Simulation summary

| Compound | Symmetry | Case | Method | Remark | Computed energy band gap [eV] | experiment |
|---|---|---|---|---|---|---|
| zinc-blende AlP | #216 | - | GW (G0W0 from PBE) | - | 2.28 | band gap 2.45 eV (300 K) |
| ordered W0.5Mo0.5O3 | - | 2D sheet, +2% in-plane uniaxial strain perpendicular to the shortest lattice vector | HSE06@PBE | - | 3.28 | - |
| rhombohedral AlGaO3 | #161 | (11-20)-plane biaxial strain: -1% | r²SCAN+D4 | - | 4.77 | AlGaO3 (alloy, R-3c): band gap 6.45 eV (film, XPS energy-loss onset) |
| cubic Na3SbO4 | #218 | (111)-plane biaxial strain: -1% | HSE06@PBE | - | 4.09 | - |
| orthorhombic ZrTaSi2 | #25 | under 2.5 GPa | PBEsol | - | 0.00 | - |
| trigonal SnSi2C3 | #156 | under biaxial strain of -3% in the (0001) plane, other dimensions fixed | PBEsol0 | - | 1.38 | - |
| AuN2 | Fmmm | - | rev-vdW-DF2 | - | 0.00 | - |
| TlNbO4 | Cmmm | - | GW (G0W0 from LDA) | doubtful: the step to a band edge, which was taken from another method's bands, may not hold here | 2.27 | - |
| rhombohedral Li2TaNbSe6 | #146 | - | HSE06@PBE | - | 1.15 | - |
| GaAlAs2 | P3m1 | - | HSE06@PBE | - | 1.25 | - |
| monoclinic SrPbBiTaO6 | #8 | - | PBEsol | - | 1.95 | - |
| orthorhombic Ta2O5 | #59 | - | HSE06@PBE | - | 4.09 | Ta2O5 (Amm2): band gap 4.0 eV (powder, diffuse reflectance) |